Q: What does MACE-MPA-0 (machine-learned potential) give for Sr2TiNbO6 in P4/mmm (-1.6% uniaxial strain along [001])?
A: The volume is 13 Å³ per atom.

Task: estimate the MACE-MPA-0 (machine-learned potential) result for CuInSnO4 in Pmc2_1 (at 10 GPa).
Answer: volume 12 Å³ per atom

Q: What does r²SCAN give for Mo3Sb2 in R-3m (at 9 GPa)?
A: The volume is 18 Å³ per atom.

Q: What does GGA-PBE give for Cs3PBr6 in Fm-3m?
A: The volume is 43 Å³ per atom.

Q: What does EAM (force field) give for PdAu in R-3m (+1.5% biaxial strain in the (10-10) plane)?
A: The volume is 16 Å³ per atom.

Task: estimate the RPBE result for ordered Zr0.25Ti0.75Si in Pm.
Answer: volume 16 Å³ per atom

When Na (Im-3m) is measured, the volume is 39.49 Å³/atom (293 K, diffraction).
Q: What does PBE+D3(BJ) give for Na (sodium) in Im-3m?
A: The volume is 33 Å³ per atom.

Task: estimate the SevenNet-l3i5 (machine-learned potential) result for B2 IrAl in Pm-3m.
Answer: volume 14 Å³ per atom

Q: What does GGA-PBE give for HfNbAlC in P-3m1 (+1.5% uniaxial strain along [0001])?
A: The volume is 16 Å³ per atom.

Experimentally, SbI3 (R-3) has a volume of 42.20 Å³/atom (diffraction).
Q: What does rev-vdW-DF2 give for SbI3 (antimony triiodide) in P6_3?
A: The volume is 41 Å³ per atom.

Q: What does GGA-PBE give for Zr2OsCo3 in R-3m?
A: The volume is 15 Å³ per atom.

Task: estimate the GGA-PBEsol result for ordered LiTa0.5Nb0.5O3 in R-3 (-3.6% uniaxial strain along [0001]).
Answer: volume 10 Å³ per atom